Calculated properties

Rb2LiAlF6 [R-3m, #166] / r²SCAN / mean atomic volume: 13.7 A^3/atom
LiSn2Sb2 [R-3m, #166] / vdW-DF-cx / mean atomic volume: 26.9 A^3/atom
Rb2NbVO6 [P21/m] / GGA-PBEsol / mean atomic volume: 16.9 A^3/atom
Na2Nb4O11 [Cm, #8] / r²SCAN / mean atomic volume: 13.1 A^3/atom; vs experimental value: Na2Nb4O11 (C2/c): volume 12.01 Å³/atom (diffraction)
CsPd2Br9 [P-6m2, #187], NM calculation / r²SCAN+rVV10 / mean atomic volume: 38.2 A^3/atom
W2AuBe2 [P4/mbm, #127] / r²SCAN / mean atomic volume: 12.6 A^3/atom
BiCuTe2 [P3m1] / r²SCAN / mean atomic volume: 29.6 A^3/atom
Ca3SnS4 [Pm-3m, #221] / r²SCAN+rVV10 / mean atomic volume: 23.2 A^3/atom